Ga<sub>3</sub>Al<sub>2</sub>InN<sub>6</sub> (space group P31m, trigonal) / PET-OMat-S (machine-learned potential) / formation energy: -0.7 eV per atom
ordered In<sub>0.5</sub>Ga<sub>0.5</sub>Sb (space group Cm, monoclinic) / PET-OMAD-S (machine-learned potential) / volume: 31 Å³ per atom
1T-HfSe2 (space group P-3m1), -4.5% biaxial strain in the (0001) plane, other dimensions held / optB86b-vdW / lowest optical phonon at the zone centre (negative if imaginary): 110.7 cm⁻¹
InB<sub>3</sub>N<sub>4</sub> (space group Imm2, orthorhombic) / PBE+D3(BJ) / volume: 11 Å³ per atom
A15 V<sub>3</sub>Sb (space group Pm-3n, cubic) / DFT (PBE) / volume: 15 Å³ per atom [experiment: volume 14.71 Å³/atom (diffraction)]
ordered Mg<sub>0.5</sub>Zn<sub>0.5</sub>O (space group Pmn2<sub>1</sub>, orthorhombic), under uniaxial strain of -2.4% in the [001] direction / PET-MAD-S 1.6 (machine-learned potential) (remark: without LO-TO splitting) / highest zone-center phonon frequency: 633 cm⁻¹
ScHf<sub>2</sub>TaO<sub>8</sub> (space group I-4, tetragonal) / HSE06 hybrid DFT / calculated band gap: 5.2 eV
TaVS<sub>5</sub> (space group Pm, monoclinic) / DFT (PBE) / density of states within about 0.2 eV of the Fermi level: 0.482 states/eV per atom
Bi2Se2Te, sheet / DFT (PBEsol) / ionization potential: 6.1 eV
InScAl<sub>2</sub>O<sub>6</sub> (space group I-42m, tetragonal) / DFT (PBEsol) / mean electron effective mass: 0.52 electron masses
Cs<sub>2</sub>TaNbO<sub>6</sub> (space group P4/mmm, tetragonal) / r2SCAN+rVV10 / calculated smallest direct gap: 1.723 eV
B1 hafnium nitride / DFT (PBE) / density of states within about 0.2 eV of the Fermi level: 0.316 states/eV per atom / mean Fermi velocity: 10.53 10⁵ m/s / shear modulus (Hill average): 157.7 GPa / Young's modulus (Hill average): 396.4 GPa / elastic constant C11: 592.2 GPa / elastic constant C12: 111.3 GPa [experiment: shear modulus 202 GPa (cubic), Young's modulus 411 GPa (rock salt), C11 679 GPa (rock salt), C12 119 GPa (rock salt)]
Pb<sub>6</sub>SSe<sub>4</sub>Te (space group P-6m2, hexagonal) / MACE-MPA-0 (machine-learned potential) / lowest optical phonon at the zone centre (negative if imaginary): -40.61 cm⁻¹
SnZnTe2 (space group Pmn21) / rev-vdW-DF2 / mean electron effective mass: 0.14 electron masses
WMoTe4 (space group P-6m2) / DFT-LDA / mean electron effective mass: 0.46 electron masses
NbMo2ReS8 (space group P3m1, no. 156), under biaxial strain of -1.5% in the (0001) plane / rev-vdW-DF2 (remark: doubtful) / largest spin moment on one atom: 0.152 μB